Within r²SCAN, magnesium orthovanadate (Cmce) is found to have an average volume per atom of 11.0 Å3/atom. Within HSE, Cu8Sn3GeS12 (P1) is found to have an average volume per atom of 19.9 Å3/atom. Mg4VO5 (C2/m) was studied in r²SCAN+U, where its average volume per atom equals 9.5 Å3/atom. Ho$_5$CuS$_4$ (C2/m) was studied in r²SCAN, where its average volume per atom equals 21.0 Å3/atom. Within r²SCAN, LuTi$_2$Ga$_4$ (I4/mmm) is found to have an average volume per atom of 17.2 Å3/atom. Within r²SCANh, Ti$_{15}$NbS$_{32}$ (R-3m) is found to have an average volume per atom of 19.7 Å3/atom. Zr$_5$Pb$_3$Sn (P6$_3$/mcm) was studied in r²SCAN, where its average volume per atom equals 23.1 Å3/atom. Within r²SCAN, Sr$_2$Zr$_3$O$_8$ (C2/m) is found to have an average volume per atom of 15.4 Å3/atom. Ca$_3$Au$_4$Ga$_4$ (Immm) was studied in r²SCAN, where its average volume per atom equals 20.6 Å3/atom. Within r²SCAN, Al32C (Pm-3m) (no spin) is found to have an average volume per atom of 15.6 Å3/atom. WGeAs (C2/m) was studied in r²SCAN, where its average volume per atom equals 16.9 Å3/atom. dysprosium aluminum garnet (Dy$_3$Al$_5$O$_{12}$) was studied in HSEsol, where its average volume per atom equals 10.6 Å3/atom. Within r²SCAN+rVV10, In$_4$Se$_3$S$_2$ (C2/m) is found to have an average volume per atom of 24.3 Å3/atom. Within r²SCAN+U, BaV$_4$O$_{10}$ (P-1) is found to have an average volume per atom of 13.5 Å3/atom. Within r²SCAN+rVV10, zirconium monosulfide (P6$_3$/mmc) is found to have an average volume per atom of 17.6 Å3/atom. Measurements on ZrS (P4/nmm) find a volume of 19.88 Å³/atom (diffraction). BaSrInSbO$_6$ (F-43m) was studied in r²SCAN+rVV10, where its average volume per atom equals 13.8 Å3/atom.